Simulation summary

IrCo5Ni in Cmmm, +2% biaxial strain in the (100) plane by GGA-PBEsol → calculated VBM–CBM gap 0.00 eV
Ge1 K1 O1 in I4/mmm, tetragonal by HSE → electronic density of states near the Fermi level (within about 0.2 eV) 0.214 states/eV per atom
Co2PdGeSi2 in P4/mmm, at 6 GPa by r²SCAN → electronic density of states near the Fermi level (within about 0.2 eV) 0.356 states/eV per atom, spin polarization ratio near the Fermi energy -11.43 %, highest spin magnetic moment among all atomic sites 0.738 μB
Au1 Pd12 Sn3 in P4/mmm, tetragonal, uniaxial strain ε = +2% along [001] by GGA-PBEsol → volume 15.6 Å³/atom
Ba2 Co1 N1 Pt1 in P4/mmm, tetragonal, pressure: 6 GPa by OFR2 → magnetic moment per atom 0.00 μB/atom
Cu2 Si2 U1 in P4/nmm, tetragonal by optB88-vdW → magnetic moment per atom 0.44 μB/atom [expt.: Cu2 Si2 U1 (I4/mmm): saturation moment per atom = 0.31 μB (single crystal, 4.2 K, magnetisation)]
Ag2 Ga1 Y4 Zn1 in R-3m, rhombohedral by GGA-PBEsol → elastic tensor component C33 123.3 GPa, elastic tensor component C44 26.74 GPa, Poisson's ratio (Voigt–Reuss–Hill average) 0.322, longitudinal sound velocity vl (polycrystalline) 4.164 km s⁻¹, polycrystalline transverse sound velocity 2.133 km s⁻¹, elastic-constant Debye temperature TD 251.5 K
Ga2 Mg3 N8 P2 Zn1 in P1, triclinic by r2SCAN+D3(BJ) → calculated VBM–CBM gap 3.02 eV
Al5 Lu1 Ni2 in Immm, orthorhombic by MACE-MPA-0 (machine-learned potential) (remark: without LO-TO splitting) → ω_max(Γ) 423 cm^-1
Hf1 Sn2 Ti3 in P-6m2, hexagonal by r²SCAN → electronic density of states near the Fermi level (within about 0.4 eV) 0.757 states/eV per atom
Ga1 N1 O1 Zn1 in Pca2_1, orthorhombic by GGA-PBEsol → threshold energy for strong absorption (10 per micrometer) 3.096 eV, refractive index at 589 nm 2.317, refractive index at 193 nm 2.310, extinction coefficient k at 193 nm 0.969
Ag1 Cl6 Ni1 Rh1 in P-31m, trigonal, in the KNiRhCl6 lattice by r2SCAN+rVV10 → mean distance to the closest neighbouring atom 2.384 Å, Ag-site bond length averaged over the 3 nearest neighbours 2.430 Å
Ag2Sn3GeTe6 in C2/m by LDA → electronic density of states near the Fermi level (within about 0.4 eV) 0.366 states/eV per atom
Cd1 Hf1 Mg3 O6 in R3m, rhombohedral by r²SCAN → electronic density of states near the Fermi level (within about 0.4 eV) 0.283 states/eV per atom
Co1 Ru1 Sc4 in I422, tetragonal, pressure: 4 GPa by HSE → calculated VBM–CBM gap 0.00 eV
perfluoronaphthalene (C10F8), uniaxial strain ε = +0.8% along [010] by HSE06+D3(BJ) (remark: doubtful: the k-points may have missed a band edge, or a crossing of bands) → electron effective mass m* 8.56 m₀